Computed values

r²SCAN run on tetragonal BeNi₈GdSi₄ in I4/mcm finished: calculated band gap = 0.00 eV
HSE run on orthorhombic CdCsSbS₃ in Ama2 finished: calculated band gap = 3.19 eV
HSE run on rhombohedral Bi₂Cs₃F₉ in R3̄m finished: calculated band gap = 4.11 eV
HSE run on orthorhombic indium oxide fluoride in Fddd finished: calculated band gap = 3.11 eV
DD-r2SCANH with spin-orbit coupling run on ZnIn2Te4 in I-4 finished: calculated band gap = 1.63 eV; vs measured: band gap = 1.4 eV (indirect, photoconductivity)
r²SCAN run on tetragonal Be₂Mn₂Th in I4/mmm finished: calculated band gap = 0.00 eV
rev-vdW-DF2 run on rhombohedral Sn₂ZnCl₆ in R3 finished: calculated band gap = 3.49 eV
HSE run on hexagonal AlGa₂CuO₅ in P6̄m2 finished: calculated band gap = 2.74 eV
HSE run on tetragonal AgCs₂AsCl₆ in P4mm finished: calculated band gap = 1.19 eV
HSE run on trigonal ZnBeMgAs₂ in P3m1 finished: calculated band gap = 0.96 eV
r²SCAN run on PbTa2O6 in P4/mmm finished: calculated band gap = 2.25 eV
r²SCAN run on rhombohedral FeF3 in R-3c finished: calculated band gap = 2.96 eV
HSE run on monoclinic PaRb₂F₇ in C2/c finished: calculated band gap = 6.40 eV
HSE run on N-phase sodium metaniobate finished: calculated band gap = 4.29 eV; vs measured: NaNbO3 (Pbcm): band gap = 3.78 eV (295 K, spectroscopic ellipsometry)
GW (G₀W₀@r2SCAN) run on orthorhombic SnLa₂S₅ in Pbam finished: calculated band gap = 0.71 eV
HSE run on LiTaN2 in R-3m finished: calculated band gap = 2.13 eV